DFT results

Q: What does SevenNet-l3i5 (machine-learned potential) give for LiAg2P in Fm-3m?
A: The formation energy from the elements is -0.12 eV per atom.

Task: estimate the PBE result for NbAs in I4_1md, No. 109.
Answer: volume 17.7 Å³/atom
Measurements on NbAs (I41md) find a volume of 17.39 Å³/atom (diffraction).

Q: What does PBE give for Ge3Si3N8 in R3, No. 146 (+0.5% [0001] uniaxial strain)?
A: The electron effective mass m* is 0.33 m₀.

Task: estimate the PBEsol result for a free-standing 2D crystal of InAlO3 (fixed GaAlO3 cell) (remark: doubtful).
Answer: EA 7.60 eV

Task: estimate the HSE06@PBE result for MgGeO3 in R32, No. 155 (pressure: 4 GPa).
Answer: calculated VBM–CBM gap 4.67 eV
In experiments on MgGeO3 (Pbca) at ambient pressure, the optical gap is 5.68 eV (polycrystal, 295 K, diffuse reflectance).

Q: What does PBE give for orthorhombic PbF2?
A: The calculated VBM–CBM gap is 4.32 eV.
Measurements on PbF2 (Fm-3m) find a band gap of 5.84 eV (298 K, reflectance).

Task: estimate the PET-MAD-S 1.6 (machine-learned potential) result for fluorite-type CoSi2 in Fm-3m, No. 225 (-3% strain along the [111] axis, no transverse cell relaxation).
Answer: softest optical mode frequency at q = 0 (negative if unstable) 319.1 cm⁻¹

Task: estimate the PBE result for Ga2AlP3 in P3m1, No. 156 (biaxial ε∥ = +1%, (0001) plane) (remark: without LO-TO splitting).
Answer: highest phonon wavenumber at q = 0 (without LO–TO splitting) 431 cm⁻¹

Task: estimate the MACE-MPA-0 (machine-learned potential) result for ScIn2YN4 in C2/m, No. 12.
Answer: formation energy from the elements -0.76 eV per atom

Q: What does LDA give for MgNiO2 in R-3m, No. 166 (remark: doubtful: it includes the strain energy of another functional's geometry)?
A: The formation energy from the elements is -1.87 eV per atom.

Q: What does revTPSS give for B2 CoAl in Pm-3m (at 10 GPa) (remark: doubtful)?
A: The avg. Fermi velocity vF is 3.115 10⁵ m/s.

Task: estimate the PBEsol result for In5Ga2PAs6 in R3m, No. 160 (biaxial ε∥ = -0.75%, (0001) plane).
Answer: volume 26.0 Å³/atom

Q: What does PET-OMat-S+D3(BJ) (machine-learned potential) give for InGaTe2 in P-6m2, No. 187?
A: The volume is 32.3 Å³/atom.

Q: What does r2SCAN give for MgCu6Zn in P4/mmm, No. 123 (biaxial ε∥ = +1.6%, (110) plane)?
A: The strain perpendicular to the (110) plane is -1.207 %.

Task: estimate the PBEsol result for fcc Ag.
Answer: elastic stiffness coefficient c44 53.32 GPa
In the lab, it shows a C44 of 46 GPa (fcc, single crystal).

Task: estimate the PBE result for Co4AlSiO8 in F-43m, No. 216.
Answer: net magnetization 0.93 Bohr magnetons per atom

Q: What does PBEsol give for a free-standing 2D crystal of WSe2?
A: The valence band maximum below the vacuum level is 5.14 eV.

Q: What does HSE06 give for anatase-type ZrO2 in I4_1/amd, No. 141?
A: The calculated VBM–CBM gap is 5.62 eV.
As measured, ZrO2 (phase not stated) has a band gap of 5.8 eV (gate oxide).

Q: What does MACE-MPA-0+D3(BJ) (machine-learned potential) give for Mg2BrCl3 in C2/m, No. 12?
A: The modulus of rigidity (Hill average) is 11.85 GPa, the modulus of elasticity (Hill average) is 29.58 GPa, the largest normal-mode wavenumber at the simulation cell's Brillouin-zone center is 333.4 cm⁻¹, the energy per atom referenced to the Cm atomic arrangement is 0.396 meV/atom and the VRH Poisson's ratio is 0.248.

Q: What does PET-MAD-S 1.6 (machine-learned potential) give for AgGaTe2 in I4/mcm, No. 140?
A: The formation energy from the elements is 0.06 eV per atom.
In experiments on AgGaTe2 (I-42d), the formation enthalpy is -119.6 kJ/mol (298 K, EMF).

Task: estimate the HSE06@PBE result for MgZrTa2O8 in Cm, No. 8 (fixed CdZrTa2O8 cell).
Answer: calculated lowest direct bandgap 5.481 eV

Q: What does PBEsol give for HfW2ZrO8 in P2/m, No. 10?
A: The softest optical mode frequency at q = 0 (negative if unstable) is 55.50 cm⁻¹.

Q: What does PBE give for PtNi3SiGe3 in Pm, No. 6 (biaxial ε∥ = -1%, (001) plane)?
A: The N(E) within ~0.2 eV of EF is 0.311 states/eV per atom, the E_strain is 2.158 meV/atom and the average of the two in-plane principal stresses (tension taken as positive) is -2.304 GPa.

Task: estimate the HSE06 result for Sr2ZrTiO6 in I4/m, No. 87.
Answer: calculated lowest direct bandgap 4.115 eV

Task: estimate the rev-vdW-DF2 result for Ge2Sb2O5 in P-3m1.
Answer: volume 14.8 Å³/atom

Task: estimate the r2SCAN result for a free-standing 2D crystal of GeSSe (remark: doubtful).
Answer: valence band maximum below the vacuum level 6.03 eV

Q: What does PBE give for W2MoO9 in Cmmm (remark: doubtful: the gap is so narrow that the bands may be inverted)?
A: The electron effective mass m* is 0.23 m₀.

Q: What does PBE give for SiGe in Imm2?
A: The volume is 22.0 Å³/atom.

Q: What does LDA give for LiBS2 in P3m1, No. 156 (-2% [0001] uniaxial strain) (remark: doubtful: the k-points may have missed a band edge, or a crossing of bands)?
A: The electron effective mass m* is 0.40 m₀.

Q: What does MACE-MPA-0 (machine-learned potential) give for HfNb5N6 in P-31m?
A: The volume is 11.1 Å³/atom.

Task: estimate the PBE+D3(BJ) result for LiZr4N4Cl4 in R-3m, No. 166 (biaxial ε∥ = +1.5%, (0001) plane).
Answer: length of lattice vector a 3.692 Å, c lattice constant 55.55 Å, ρ 4.328 g cm⁻³, nearest-neighbor distance averaged over all atoms 2.307 Å, d_min(Zr–first shell) 2.049 Å and distance from zirconium to the furthest atom in its first coordination sphere 2.202 Å

Task: estimate the optB88-vdW result for Mn4SeTe3 in P4mm, No. 99 (remark: not the ground state; doubtful: it includes the strain energy of another functional's geometry).
Answer: formation energy from the elements 0.03 eV per atom